Calculated properties

Task: estimate the r²SCAN result for stannite-type Cu2HgSnS4 (at 4 GPa).
Answer: volume 20.3 Å³/atom

Q: What does PBEsol give for monoclinic Co2Pt2Ni3 (space group C2/m, No. 12)?
A: The volume is 11.9 Å³/atom.

Task: estimate the PBEsol result for MgZnCu2N (space group P4/mmm).
Answer: volume 13.4 Å³/atom

Task: estimate the r2SCAN+D3(BJ)-ATM result for trigonal ZnS (space group P3m1, No. 156) (at 6 GPa).
Answer: volume 18.1 Å³/atom
In experiments on ZnS (4-layer polytype, P63mc) at ambient pressure, the volume is 19.81 Å³/atom (diffraction).